When MnAuZn2 (P4/mmm) is calculated with PBEsol, the unit-cell parameter a is 2.784 Å, the unit-cell edge length c is 7.293 Å, the crystal density is 11.24 g/cm3, the mean distance to the closest neighbouring atom is 2.638 Å and the minimum interatomic distance is 2.591 Å.

We ran PBEsol on a neutral Li-on-Na antisite defect in Na2LiSbO4 (P-6m2) (biaxially strained by -1% in the (0001) plane (ordered-cell indices), supercell of 32 atoms, chemical potentials of the pure elements) and found that its E_form is -0.3 eV.

When Ti3Cr2N5 (C2/m) is calculated with PBEsol (remark: doubtful: the k-mesh, or the interpolation on it, may be too coarse), the DOS within ~0.4 eV of EF is 0.427 states/eV per atom.

We ran PET-OMat-S (machine-learned potential) on 4H-ZnS and found that its atomic volume is 20 Å^3/atom. Experimentally, it has a volume of 19.81 Å³/atom (4-layer polytype, diffraction).

When Mn2NiSi (I-4m2) is calculated with PBEsol (remark: doubtful), the unit-cell parameter a is 3.564 Å, the unit-cell edge length c is 6.813 Å, the crystal density is 7.547 g/cm3, the mean distance to the closest neighbouring atom is 2.465 Å and the minimum interatomic distance is 2.465 Å.

We ran PBEsol on Zn at the As position (site 2 of 2) in NiAs (Cm) (1-in-18 replacement) and found that its DOS within ~0.4 eV of EF is 0.513 states/eV per atom.

We ran PBE+D3(BJ) on a sheet of CuCl (P42/ncm) (1 layer) and found that its mean distance to the closest neighbouring atom is 2.170 Å, its separation of the outermost nuclei along the surface normal is 3.425 Å, its unit-cell parameter a is 5.329 Å and its length of lattice vector b is 5.474 Å.

We ran PBE on the ZrTi2N3 (10-10) surface (P-3m1) (t_film = 5.4 Å) and found that its mean distance to the closest neighbouring atom is 1.957 Å, its geometric slab thickness excluding atomic radii is 4.188 Å and its minimum interatomic distance is 1.922 Å.

When Y2AlSc4N7 (C2/m) is calculated with revPBE (remark: doubtful: it includes the strain energy of another functional's geometry), the enthalpy of mixing ΔH_mix from the C2/m end members Y3Sc4N7 and Al3Sc4N7 is 55.99 meV/atom.

We ran LDA on Bi at the Se position (next to 1 Pt and 2 Sn) in SnPtSe4 (P2/m) (1-in-16 replacement) and found that its DOS within ~0.4 eV of EF is 0.277 states/eV per atom.

We ran RPBE on the RuCoAl2 (110) surface (P4/mmm) (t_film = 8.2 Å) and found that its calculated band gap is 0.0 eV.

We ran PBEsol on the In2Al3P5 (100) surface (Imm2) (t_film = 4.0 Å) and found that its mean distance to the closest neighbouring atom is 2.339 Å, its geometric slab thickness excluding atomic radii is 2.964 Å and its minimum interatomic distance is 2.295 Å.